Calculated properties

At the DFT (r2SCAN) level, AgAu₅Cu (Imm2) shows a mean distance from Au to its 12 nearest neighbours of 2.877 Å.
According to DFT-LDA, Li_{Mg} (9-fold site) in Mg₄La₃Sc (P4/mmm) (doped with 25% lithium) has a density of states within about 0.4 eV of the Fermi level of 1.152 states/eV per atom.
At the DFT (r2SCAN) level, the (0001) surface of Au2ZnGa2 (P-3m1) (5.3 Å film) (remark: doubtful) shows a work function of 4.43 eV.
According to MS-PBEl, Nb_{Zr} in ScZrF₆ (Fm-3m) (on 1 of 4 sublattice sites) has a density of states within about 0.4 eV of the Fermi level of 0.647 states/eV per atom.
At the DFT (PBEsol) level, Ti₂V₈GeSi₅ (P1) (remark: doubtful: it relaxed to a cell whose proportions differ from the given one's by over 8%) shows a density of states within about 0.4 eV of the Fermi level of 0.806 states/eV per atom.
According to DFT (PBEsol), neutral V_{Si} in MnP-type NiSi (Pnma) (supercell of 32 atoms, under silicon-rich conditions) has a formation energy of 2.24 eV.
At the DFT (PBEsol) level, the (101) surface of MgCeSn2 (I-42m) (13.5 Å film) shows a density of states within about 0.2 eV of the Fermi level of 2.273 states/eV per atom, a spin polarisation near the Fermi level of 71.56 % and a largest spin moment on one atom of 0.799 μB.
At the rSCAN level, RhAsP (P2₁) (remark: doubtful: it includes the strain energy of another functional's geometry) shows a formation energy of -0.63 eV/atom.
At the AM05 level, Sn5Si3Ge2 (Cm) shows a density of states within about 0.4 eV of the Fermi level of 0.082 states/eV per atom.
At the DFT (r2SCAN) level, a SrRuSn₃(100) slab (I4mm) (9.6 Å slab) shows a mean distance to the nearest neighbour of 2.756 Å, a distance between the film's outermost nuclei of 7.529 Å and a shortest distance between two atoms of 2.550 Å.
At the hybrid DFT (HSE06) level, neutral Zrᵢ in ZrRh₈Sb₂ (Immm) (33-site supercell, all Δμ = 0 relative to the elemental phases) (remark: doubtful: it includes the strain energy of another functional's geometry) shows a formation energy of -3.37 eV.
According to DFT (r2SCAN), neutral V_{Cd} (site 3 of 4) in MgCd₂ZnO₄ (P3m1) (calculated in a cell of 48 atoms) (remark: doubtful: the moment doesn't fit the electron count, so bands are partly filled on this k-mesh) has a net spin moment of the cell of 1.724 μB and a largest spin moment on one atom of 0.409 μB.
According to PBEsol+DMFT, Hf₂Ti₅N₇ (R-3m) has a largest lasting moment of a d shell in the paramagnet of 0.085 μB and a largest instantaneous moment of a d shell of 1.435 μB.
According to hybrid DFT (HSE06), a CrIr₂Zn(110) slab (P4/mmm) (7.7 Å slab) (remark: doubtful: it includes the strain energy of another functional's geometry) has a surface energy of 2.57 J/m2.
At the DFT (PBEsol) level, neutral V_{Zr} in Zr₄NiCu (P4/mcc) (24-site supercell, all Δμ = 0 relative to the elemental phases) shows a formation energy of 2.54 eV.
According to hybrid DFT (HSE06), Cs₃PtH₅ (P4/mbm) has a lattice constant a of 8.228 Å and a lattice constant c of 6.266 Å.
According to r2SCAN+D3(BJ), neutral V_{F} (site 2 of 3) in PdF₅ (C2/c) (calculated in a cell of 36 atoms) has a density of states within about 0.4 eV of the Fermi level of 0.833 states/eV per atom.
At the r2SCANh level, a neutral Mg vacancy (site 2 of 2) in MgZn2O3 (Pm) (24-atom cell) shows a calculated widest gap near the Fermi level of 1.798 eV, a net spin moment of the cell of 2 μB and a largest spin moment on one atom of 0.464 μB. In the lab, MgZn2O3 (alloy, P63mc) shows a band gap of 3.99 eV (film, optical transmission).
At the PET-OMat-S (machine-learned potential) level, CaP (P-62m) shows a volume of 24.3 Å³/atom.
At the r2SCAN+SOC level, YPd2Sb (P63/mmc) shows a density of states within about 0.2 eV of the Fermi level of 0.582 states/eV per atom.
According to DFT (r2SCAN), neutral Au_{Ir} in ScIrAu₂ (P4/mmm) (calculated in a cell of 32 atoms) has a mean outward shift of the defect site's first shell of neighbours of 0.045 Å and a largest shift of a host atom of 0.094 Å.
According to DFT (PBEsol), Pd₂NiSn₄ (R-3m) has an elastic constant C33 of 172.3 GPa, an elastic constant C44 of 52.72 GPa, a Poisson's ratio (Hill average) of 0.346, a longitudinal speed of sound in a polycrystal of 4.215 km/s, a transverse speed of sound in a polycrystal of 2.046 km/s and an elastic Debye temperature of 252.6 K.
At the r2SCAN+rVV10 level, a neutral Pd vacancy (next to 4 Nb and 8 Pd) in NbPd6Zn (P4/mmm) (32-atom cell, from the pure elements) shows a formation energy of 2.02 eV.
According to hybrid DFT (HSE06), Ta₅VCr₂ (I4/mmm) has a formation energy of 0.25 eV/atom.